Simulation summary

When CdZnS2 (space group F-43m) is calculated with GGA-PBE, the cell volume per atom is 23.1 Å³/atom.
We ran LDA on Ag$_2$Cu$_3$ (space group R$\bar{3}$m) and found that its density of states within about 0.2 eV of the Fermi energy is 0.288 states/eV per atom.
We ran PW91 on a sheet of GeSe (-1% biaxial strain in its plane) and found that its minimum optical phonon frequency ω$_{min}$ at the Γ point (imaginary modes negative) is 72.28 cm-1.
When ZrPt3Si4 (space group Pm) (+1.5% biaxial strain in the (001) plane) is calculated with WC, the density of states within about 0.2 eV of the Fermi energy is 0.506 states/eV per atom.
We ran LDA on ZrSi$_3$C$_2$Ge$_2$ (space group P3m1) and found that its density of states within about 0.2 eV of the Fermi energy is 0.373 states/eV per atom.
When Mg$_7$Ta (space group Fm$\bar{3}$m) ([001] axis strained uniaxially by +3%) is calculated with GGA-PBE (remark: doubtful), the density of states within about 0.2 eV of the Fermi energy is 0.408 states/eV per atom.
When BiRuO$_3$ (space group R3c) is calculated with WC, the formation energy is -1.15 eV per atom.
Experiment gives Ta (Im-3m) a transverse speed of sound of 2.03 km/s and a Debye temperature of 230 K (approximate value). We ran GGA-PBEsol on alpha-Ta (remark: doubtful) and found that its aggregate shear-wave velocity V$_S$ is 1.983 km s⁻¹ and its Debye temperature (elastic) is 255.1 K.
We ran PET-MAD-S 1.6 (machine-learned potential) on wurtzite InSb and found that its minimum optical phonon frequency ω$_{min}$ at the Γ point (imaginary modes negative) is 34.40 cm-1.
When Cu$_4$AlVO$_6$ (space group F222) is calculated with GGA-PBE, the cell volume per atom is 10.0 Å³/atom.
We ran TPSS on CaPbTe$_2$ (space group P4/mmm) (ε$_{biax}$ = +2.4% in the (001) plane, all other strains zero) and found that its orientationally averaged effective hole mass (harmonic average) is 0.188 m0, its strain energy is 11.24 meV atom⁻¹ and its average in-plane normal stress (+ tensile, − compressive) is 2.217 GPa.
We ran r²SCAN+D3(BJ)-ATM on In$_3$Al$_3$AsSb$_5$ (space group Pmm2) (under biaxial strain of +2% in the (001) plane) and found that its calculated band-gap energy is 0.75 eV.
When γ-Co$_2$SiO$_4$ (under biaxial strain of +0.5% in the (001) plane) is calculated with GGA-PBE, the net magnetic moment μ is 0.86 μ_B/atom.
When Sc$_4$Ga$_3$BN$_8$ (space group Pm) is calculated with PET-OMat-S (machine-learned potential), the cell volume per atom is 12.4 Å³/atom.
We ran GFN1-xTB (tight binding) on WMo$_3$S$_7$Te (space group P3m1) (under biaxial strain of +1% in the (0001) plane) and found that its cell volume per atom is 18.0 Å³/atom.
In experiments on unstrained SnF2 (monoclinic, C2/c), the density is 4.85 g/cm³. We ran GGA-PBE on SnF$_2$ (space group P4$_1$2$_1$2) (under biaxial strain of +2% in the (110) plane) and found that its length of lattice vector a is 5.335 Å, its c is 8.756 Å, its D$_{calc}$ is 4.177 g cm⁻³, its average distance from each atom to its closest neighbor is 2.113 Å, its shortest Sn–neighbor distance in the first coordination shell is 2.113 Å and its first-shell Sn bond distance (max.) is 2.371 Å.
When Sn3SeTe2 (space group C2/m) is calculated with r²SCAN, the calculated band-gap energy is 0.00 eV.
We ran PET-OMat-S (machine-learned potential) on AuBe5-type ZrNi$_5$ (under biaxial strain of -2.4% in the (111) plane) and found that its cell volume per atom is 12.1 Å³/atom.
We ran LDA on a 2D slab of MoSe$_2$ (lattice parameters set to MoS$_2$ values) and found that its electron affinity is 4.04 eV.
We ran r²SCAN on Heusler Ni$_2$CuSn and found that its formation energy is -0.12 eV per atom.
We ran LDA on SrNbSbS$_6$ (space group P312) ([0001] axis strained uniaxially by -3%) and found that its length of lattice vector a is 6.449 Å, its c is 5.910 Å, its D$_{calc}$ is 3.859 g cm⁻³, its average distance from each atom to its closest neighbor is 2.484 Å, its shortest S–neighbor distance in the first coordination shell is 2.418 Å and its first-shell S bond distance (max.) is 2.498 Å.
We ran MACE-MPA-0 (machine-learned potential) on RuCu (space group P4/mmm) (remark: without LO-TO splitting) and found that its highest phonon wavenumber at q = 0 (without LO–TO splitting) is 220 cm-1.
We ran r²SCAN on SiSn (space group C2/m) and found that its Hill shear modulus is 42.16 GPa, its isotropic Young's modulus in the Voigt–Reuss–Hill (VRH) scheme is 103.6 GPa, its Poisson's ratio (Voigt–Reuss–Hill average) is 0.229, its empirically estimated Vickers hardness is 6.366 GPa and its longitudinal wave velocity of the polycrystalline aggregate is 5.152 km s⁻¹.
We ran PBE+U on Cs2V2O5F2 (space group C2/c) and found that its cell volume per atom is 22.8 Å³/atom.
When BaPbTi$_2$O$_6$ (space group Fm$\bar{3}$m) is calculated with GGA-PBEsol, the formation energy is -2.76 eV per atom.
We ran LDA on TiWAl$_4$ (space group F222) and found that its net magnetic moment μ is 0.00 μ_B/atom.
When Sr2TiSnO6 (space group Amm2) is calculated with MACE-MPA-0 (machine-learned potential), the cell volume per atom is 13.2 Å³/atom.
When a 2D slab of GaGe$_2$SbS$_5$ (lattice parameters set to ScGe$_2$SbS$_5$ values) is calculated with GGA-PBE, the calculated band-gap energy is 0.74 eV.
When Sn$_2$SSe (space group R$\bar{3}$m) (under biaxial strain of -2% in the (10$\bar{1}$0) plane) is calculated with LDA (remark: without LO-TO splitting), the highest phonon wavenumber at q = 0 (without LO–TO splitting) is 191 cm-1.
When Hf$_7$ZrN$_8$ (space group P$\bar{6}$m2) is calculated with GGA-PBEsol, the cell volume per atom is 11.4 Å³/atom.
We ran PET-OMat-S (machine-learned potential) on NbAl (space group Cmmm) and found that its Hill shear modulus is 69.24 GPa, its isotropic Young's modulus in the Voigt–Reuss–Hill (VRH) scheme is 179.5 GPa, its Poisson's ratio (Voigt–Reuss–Hill average) is 0.296, its longitudinal wave velocity of the polycrystalline aggregate is 6.379 km s⁻¹, its aggregate shear-wave velocity V$_S$ is 3.434 km s⁻¹ and its Debye temperature (elastic) is 444.3 K.
In experiments on unstrained YIr2 (Fd-3m), the volume is 17.75 Å³/atom (diffraction). We ran PET-MAD-S 1.6 (machine-learned potential) on C15 YIr$_2$ (space group Fd$\bar{3}$m) (under biaxial strain of -0.5% in the (001) plane) and found that its cell volume per atom is 17.9 Å³/atom.